* VAlO₄ (F4̄3m, #216): PBEsol (remark: without LO-TO splitting) highest-frequency Γ mode without LO–TO splitting 1016 1/cm
* ilmenite-type SnCaO₃: HLE17 calculated bandgap energy 3.88 eV [experiment: band gap = 4.4 eV (powder, optical absorption)]
* Gd₆TeO₁₂ (R3̄, #148): HSE06 θD from elastic constants 412.0 K
* ordered Hg₀.₅Mg₀.₅Se (Pmc2₁, #26), +2.4% biaxial strain in the (001) plane: MS2 mean atomic volume 28.3 Å3/atom
* Cd₅Sr (P6/mmm, #191): PET-OMAD-S (machine-learned potential) (remark: without LO-TO splitting) highest-frequency Γ mode without LO–TO splitting 138 1/cm
* La2GeSi (Pmc21): PBEsol (remark: without LO-TO splitting) highest-frequency Γ mode without LO–TO splitting 255 1/cm
* CuPS (Pmn21): HSE06 calculated bandgap energy 0.00 eV
* HfTaSi₂P₂ (P4mm, #99): r2SCAN calculated bandgap energy 0.00 eV
* L12-ordered Pt₃Co, +3% biaxial strain in the (001) plane: MEAM (force field) mean atomic volume 14.6 Å3/atom [experiment: unstrained Pt3Co (Pm-3m): volume = 14.06 Å³/atom (diffraction)]
* GaInPAs (Pmm2, #25): GFN1-xTB (tight binding) wavenumber of the lowest-lying optical phonon at the Brillouin zone centre (negative if imaginary) 23.27 1/cm
* W₃V₂Ta (Amm2, #38): PBEsol mean atomic volume 15.1 Å3/atom
* MgAl2SeS3 (Cm): r2SCAN CBM effective mass 0.40 m₀
* β-Ga₂Se₃ (Cc, #9): PBEsol mean atomic volume 24.3 Å3/atom [experiment: volume = 24.56 Å³/atom (diffraction)]
* PdAu (P6̄m2, #187): PBEsol K0 190 GPa
* TiBaF₆ (R3̄m, #166), +2.4% uniaxial strain along [11-20]: r²SCAN+D3(BJ) energy relative to the unstrained structure 2.117 meV atom⁻¹, uniaxial tensile stress (negative in compression) 1.931 GPa
* ordered Cs₁.₅Li₁.₅P (R3̄m, #166), on the lattice of Cs3Li3As2: WC calculated smallest direct gap 1.385 eV
* AuPd₂V (P4/mmm, #123): HSE06 ΔEf -0.22 eV/atom
* CrB₄ (Immm, #71), -0.8% biaxial strain in the (001) plane: PBEsol mean atomic volume 7.2 Å3/atom [experiment: unstrained CrB4 (Immm): volume = 7.48 Å³/atom (293 K, diffraction)]
* Hg₂MgSSe₂ (Cmc2₁, #36): HISS mean atomic volume 26.6 Å3/atom
* SnWO₄ (Pnna, #52), +2.25% biaxial strain in the (100) plane, other dimensions held: r2SCAN (remark: doubtful: two programs disagree under PBEsol) calculated smallest direct gap 1.805 eV [experiment: unstrained SnWO4 (β, cubic, P213): band gap = 2.6 eV]
* gamma-GaSe (R3m), -1% uniaxial strain along [1-100]: r²SCAN+D3(BJ) wavenumber of the lowest-lying optical phonon at the Brillouin zone centre (negative if imaginary) 59.19 1/cm
* Li₂O (P4₂/mnm, #136), started as Pnnm: HSE06 calculated smallest direct gap 5.100 eV
* HgCd₂ZnS₄ (P4̄2m, #111): WC G_VRH 19.98 GPa, isotropic Young's modulus in the Voigt–Reuss–Hill (VRH) scheme 54.41 GPa, Γ-point frequency of the computational cell's topmost phonon branch 297.8 1/cm, enthalpy of mixing ΔH_mix from the P4̄3m end members Cd₃HgS₄ and Zn₃HgS₄ 3.781 meV atom⁻¹, Poisson's ratio (Voigt–Reuss–Hill average) 0.362, isotropic aggregate VP 4.099 km/s
* orthorhombic ScLaO₃: PBEsol mean atomic volume 13.1 Å3/atom [experiment: volume = 13.31 Å³/atom (diffraction)]